Computed values

crystal; symmetry; case; functional; remark; calculated band gap [eV]; experimental value
AlZr2NbO8; I-4; -1% uniaxial strain along [001]; GGA-PBEsol; -; 2.94; -
Ru4Pt2NiAl7; P4mm; -1.2% uniaxial strain along [110]; r²SCAN; -; 0.00; -
Ni3Si5Sb; P3m1; on the lattice of Ni3Si5As; LDA; -; 0.00; -
GaSb2P2As; P3m1; on the lattice of GaAl2P2As; LDA; -; 0.00; -
half-Heusler HoNiSb; -; -; GGA-PBEsol; -; 0.00; band gap = 0.15 eV (thermal activation gap)
GeSSe; -; isolated sheet, -0.8% biaxial strain in its plane; HSE; doubtful: the step to a band edge, which was taken from another method's bands, may not hold here; 0.61; -
BiAlO3; I4/mcm; on the lattice of LuAlO3; GGA-PBEsol; -; 1.71; -
TaW2Mo; P2/m; +1% uniaxial strain along [010]; GGA-PBE; -; 0.00; -
TiO2; P6222; -2% biaxial strain in the (10-10) plane; B3LYP; -; 5.17; unstrained TiO2 (anatase, I41/amd): band gap = 3.23 eV
β-cristobalite SiO2; I-42d; +1% biaxial strain in the (001) plane, other dimensions held; PBE+D4; -; 5.93; unstrained SiO2 (amorphous): band gap = 8.9 eV (approximate)
Ba2TiPbO6; P4/mmm; at 10 GPa; r²SCAN; -; 0.78; -
half-Heusler TiCoSb; -; at 4 GPa; B3LYP; -; 2.00; -
AgGaSeTe; P3m1; -; GGA-PBE; -; 0.00; -
La2ZnTi3O10; I-4m2; at 8 GPa; GGA-PBE; -; 2.07; -
Hf3P2S3; P-62m; +3.6% uniaxial strain along [11-20]; r2SCAN+rVV10; -; 0.00; -
InGaSe2; I4cm; -; rev-vdW-DF2; doubtful; 0.00; -